According to DFT-r2SCAN, a (0001)-oriented surface of Ta₃In₂C₂ (P6₃/mmc, no. 194) has a r²SCAN adsorption energy of CO of -0.11 eV.
At the r²SCAN+rVV10 level, Sr₃IrO₆ (Ia3̄, no. 206) shows a net magnetic moment μ of 0.00 μ_B/atom.
At the DFT-r2SCAN level, Ba4Ag3Si20 (P-43n) shows an average energy of a set of vacancies of 1.49 eV.
At the r²SCAN+rVV10 level, a (110)-oriented surface of HgZn₁₅Ga₂Al₂S₁₆Cl₁₂ (P4̄, no. 81) (against: water) shows a semilocal ionization energy of 6.98 eV and a semilocal electron affinity χ = E_vac − EC of 4.83 eV.
According to r²SCAN+rVV10, against HSE06's band edges, lithium incorporated on the beryllium sublattice (LiBe) in CdBeS₂ (Pna2₁, no. 33) has a dopant acceptor ionization energy EA − EV of 0.59 eV and an ionisation energy of the defect's deepest level with respect to the closer band edge of 0.59 eV.
At the DFT-r2SCAN level, a (111)-oriented surface of Ni₅AlSi (P4/mmm, no. 123) shows a surface energy γ of 2.24 J/m^2.
According to DFT-r2SCAN, a (310)-oriented surface of MnFe₃Co₄ (Im3̄m, no. 229) has a surface energy γ of 2.91 J/m^2.
At the DFT-r2SCAN level, LiTaWO₆ (R3, no. 146) shows a r2SCAN electronic dielectric constant of 5.11.
At the DFT-r2SCAN level, Sc₁₂ReCo₂Si₂Sb (Immm, no. 71) shows a density of 4.62 g cm⁻³, a decomposition energy (negative if stable) of 10 meV atom⁻¹, an atomization energy per atom of 4.77 eV atom⁻¹ and a DOS at EF of 0.41 per eV per atom.
At the DD-r²SCANH with spin-orbit coupling level, SrBeBiH (P-3m1) shows a DD-r2SCANH minimum direct gap minus fundamental gap of 1.05 eV.
At the DFT-r2SCAN level, a (21̄0)-oriented surface of Sr₇Bi₂Sn₂₃O₃₂ (P1, no. 1) shows a surface energy γ of 0.44 J/m^2.
According to DFT-r2SCAN, MgHf₃C₂N₂ (R3̄m, no. 166) has a theoretical energy band gap of 0.00 eV.
According to DFT-r2SCAN, CaIr2As2 (P3221) has a density of 9.58 g cm⁻³, a decomposition energy (negative if stable) of 59 meV atom⁻¹ and an atomization energy per atom of 5.08 eV atom⁻¹.
At the DFT-r2SCAN level, Cs₅SbO₅ (Pna2₁, no. 33) shows an average volume per atom of 27.2 Å3/atom.
According to a fit to the RPA's screening (on r²SCAN's bands), TaNCl₂ (C2/m, no. 12) has an inverse screening length of 1.27 Å⁻¹.
At the r²SCAN+rVV10 level, a (112)-oriented surface of Sc₄Ta₂N₇ (I4/mmm, no. 139) shows a surface energy γ of 1.66 J/m^2.
At the DFT-r2SCAN level, CoNi2 (P-3m1) shows a largest site-resolved magnetic moment of 1.99 Bohr magnetons, a magnetisation μ0M of 1.21 T, a magnitude of the spin polarization at the Fermi level of 72 % and a lowest energy among non-FM spin configurations, referenced to FM of 29 meV per magnetic atom.
According to r²SCAN+rVV10, Ba8Sb5I (I-4) has a hydrogenic donor ionization energy ED of 31.5 meV, a donor Bohr radius of 12.4 Å and a static dielectric constant for point-charge screening of 18.3.
At the DFT-r2SCAN level, Dy₂O₂S (dysprosium oxysulfide) (P6₃/mmc, no. 194) shows a density of 7.87 g cm⁻³ and a decomposition energy (negative if stable) of 12 meV atom⁻¹. Experiment gives Dy2O2S (P-3m1) a density of 7.88 g/cm³ (X-ray).
According to DFT-r2SCAN, Cu₃Mg₂TaO₆ (C2/m, no. 12) has a theoretical energy band gap of 1.89 eV.
At the RPBE level, Ni₂In₃ (P3̄m1, no. 164) (slab: large) shows an OH adsorption energy (RPBE) of 0.13 eV.
At the DFT-r2SCAN level, TlV₄Se₅S₃ (Cm, no. 8) (remark: the magnetic order is undecided) shows a net magnetic moment μ of 0.39 μ_B/atom.
According to r²SCAN+rVV10, a (101̄0)-oriented surface of Al₄AsP₃ (P6₃mc, no. 186) has a surface energy γ of 0.98 J/m^2.
According to DFT-r2SCAN, wadsleyite (dimagnesium silicate) (Imma, no. 74) has a formation energy per atom of -3.06 eV atom⁻¹. Experimentally, Mg2SiO4 (Imma) has a formation enthalpy of -2147 kJ/mol (powder, 298 K, drop-solution calorimetry).